Computed values

1. hexagonal Bi1 S2 Tl1 in P6<sub>3</sub>/mmc: r2SCAN meta-GGA ΔE<sub>f</sub> -0.5 eV per atom
2. hexagonal Ac2 Fr1 Sb1 Te2 in P6<sub>3</sub>/mmc: r2SCAN+D4 total magnetic moment per atom 0.0 μB/atom
3. hexagonal As1 Li1 Ti1 in P6<sub>3</sub>/mmc: r2SCAN meta-GGA ΔE<sub>f</sub> -0.6 eV per atom
4. tetragonal Ga1 Li1 S2 in P-4m2: HSE06 hybrid DFT computed band gap 3.4 eV; vs experiment: Ga1 Li1 S2 (orthorhombic Pna21): band gap 4.15 eV (single crystal, optical absorption)
5. orthorhombic Cu1 I1 in Pnma: vdW-DF3-opt2 total magnetic moment per atom 0.0 μB/atom
6. Ti8N11 in C2/m: r2SCAN meta-GGA total magnetic moment per atom 0.0 μB/atom
7. trigonal I6 Pb1 Th1 in P-31c: r2SCAN meta-GGA shear modulus 4 GPa, modulus of elasticity in tension 9 GPa
8. orthorhombic N3 Re1 Zr1(130) surface in Cmcm: r2SCAN meta-GGA surface energy 1.4 J/m2